DFT results

Crystal  Symmetry  System  Functional  Remark  Result
Lu2O2(O2)  P-3m1  -  DFT (r2SCAN)  -  calculated bandgap energy 3.40 eV
KCaTa2O6  Pmn21  -  r2SCAN, for the best-conducting or the mean polarisation  -  lowest plasmon excitation energy (polarization-averaged or polarized along the best-conducting direction) 1.84 eV
TiTaRe2  Fm-3m  -  DFT (r2SCAN)  -  energy width of the hyperbolic regime 0.00 eV; CIELAB chroma 1; CIE L* 75; a* (redness/greenness) 0.00; b* color value (+ yellow, − blue) 1; minimum plasma energy over polarizations 6.78 eV
NaMoO2  P63/mmc  temperature: 300  Boltzmann equation in r2SCAN+U  without scattering by spins  directionally averaged κL at 300 K (BTE, r2SCAN+U) 17.66 W m⁻¹ K⁻¹; lattice thermal conductivity κl along the lowest-conductivity direction, calculated with r²SCAN+U at 300 K 7.02 W m⁻¹ K⁻¹; lattice thermal conductivity anisotropy κ_max/κ_min at 300 K (r2SCAN+U) 3.3
TlYO3  Ibca  -  G₀W₀@r2SCAN (with r2SCAN's spin-orbit coupling added)  -  calculated minimum direct band gap (G0W0+SOC) 2.20 eV; calculated ΔEg (direct minus fundamental, SOC-corrected G0W0) 0.00 eV
ZrCuZn2  Fm-3m  -  DFT (r2SCAN)  -  volume per atom 15.2 Å3/atom
magnesium polonide (MgPo)  F-43m  -  AMSET without the carriers' screening of phonons (r2SCAN's bands fitted to HSE06's, with spin-orbit coupling)  -  μe (AMSET, 900 K) 185 cm²/(V s); peak n-type thermoelectric power factor S²σ at 900 K from AMSET 4.9 μW/(cm K²); Seebeck coefficient calculated with AMSET at 900 K and an electron concentration of 10¹⁹ cm⁻³ -154 μV/K; peak n-type ZT at 900 K with an assumed lattice thermal conductivity 0.35; electron drift mobility along the second-best axis at T = 900 K from AMSET 185 cm²/(V s); Fröhlich scattering rate for electrons in the pristine material at 900 K 83.0 per ps
Na2InAlSn4  Cc  temperature: 900, bands: hse06, carriers: electrons, doping: 19  AMSET without the carriers' screening of phonons (r2SCAN's bands fitted to HSE06's, with spin-orbit coupling)  -  Seebeck coefficient calculated with AMSET at 900 K and an electron concentration of 10¹⁹ cm⁻³ -392 μV/K; peak n-type thermoelectric power factor S²σ at 900 K from AMSET 42.2 μW/(cm K²); n-type PF_max at 900 K (AMSET, best axis) 47.3 μW/(cm K²); ratio of the maximum n-type power factor along the best axis to the worst-axis power factor at the same carrier concentration (AMSET, 900 K) 1.3; peak n-type ZT at 900 K with an assumed lattice thermal conductivity 1.79
SrSnO2  Pc  -  DFT (r2SCAN)  -  calculated bandgap energy 1.91 eV
BaCr2VO6  C2/m  -  r2SCAN+U  -  modulus of rigidity (G) 53 GPa; E 137 GPa
Hf2Pt2InSb  I-42d  -  r2SCAN+rVV10 with the gap of HSE06, with independent particles  -  k_film(365 nm) 2.84; film RI at 365 nm 3.89
TlGa3Al4I16  P2  pH: 7  a Pourbaix diagram (r2SCAN, with tabulated energies of ions and oxides)  -  thermodynamic driving force for aqueous decomposition at pH 7 and a potential of 1.23 V 1.97 eV/atom; mole fraction of constituent elements other than O and H leached or evolved as gas at 1.23 V, pH 7 67 %; volume ratio of oxygen-containing solid products to the parent phase at pH 7 and 1.23 V 0.3
CaBiAlTiO6  Pc  -  r2SCANh  -  calculated minimum direct band gap 3.77 eV; calculated band gap including spin-orbit coupling 3.16 eV; calculated density 6.40 g/cm³; E_compound − E_competing phases 44 meV atom⁻¹
rhombohedral lanthanum aluminium oxide  -  -  an optimally tuned hybrid (PBE-based, with a spin-orbit correction)  -  calculated Eg^dir − Eg (optimally tuned hybrid) 0.02 eV
silicon monophosphide (SiP)  P42/m  carriers: holes  PBEsol, with HSE06's band energies  -  percentage of hole resistivity due to acoustic phonon scattering (rounded to the nearest 5%) 5 %; m*_DOS,h (HSE06 bands) 1.39 m₀
CsRbSnBrCl5  Imm2  -  DFT (r2SCAN)  -  E_form -1.71 eV/atom